Calculated properties

At the DFT-PBEsol level, TaNbO5 (No. 6) (-1.6% biaxial strain in the (001) plane) shows a cell volume per atom of 13 Å³/atom.

According to RPBE+D3, SiC (Cm) has a cell volume per atom of 11 Å³/atom. When SiC (27-layer polytype, R3m) is measured, the volume is 10.34 Å³/atom (diffraction).

According to DFT-PBEsol, FeCo (No. 166) has a cell volume per atom of 11 Å³/atom. Measurements on FeCo (Pm-3m) find a volume of 11.66 Å³/atom (diffraction).

At the DFT (LDA) level, TlO4Cl (No. 216) (-1.5% biaxial strain in the (001) plane) shows a cell volume per atom of 16 Å³/atom. When unstrained TlO4Cl (F-43m) is measured, the volume is 18.36 Å³/atom (diffraction).

According to PBE+D3(BJ), In2S3 (R-3m) has a cell volume per atom of 22 Å³/atom. Experiment gives In2S3 (R-3c) a volume of 21.83 Å³/atom (diffraction).

At the DFT-PBEsol level, Lu2Pt8GaSb (No. 160) shows a cell volume per atom of 18 Å³/atom.

At the DFT-r2SCAN level, vacancy-ordered double perovskite Rb2SnCl6 (No. 225) (+3% uniaxial strain along [110]) shows a cell volume per atom of 30 Å³/atom. Experiment gives unstrained Rb2SnCl6 (Fm-3m) a volume of 28.94 Å³/atom (diffraction).

At the DFT-PBE level, RuIrNiCu (No. 25) (-1% uniaxial strain along [100]) shows a cell volume per atom of 13 Å³/atom.

At the GFN1-xTB (tight binding) level, Ga2AlP3 (No. 8) (Cm order with 39% unlike pairs) shows a cell volume per atom of 22 Å³/atom.

At the DFT-PBE level, Ga3PAs2 (No. 44) shows a cell volume per atom of 23 Å³/atom.

According to DFT (LDA), GaAlN2 (No. 187) has a cell volume per atom of 10 Å³/atom.

According to DFT (LDA), TlInClBr (No. 99) (+1% uniaxial strain along [001]) has a cell volume per atom of 27 Å³/atom.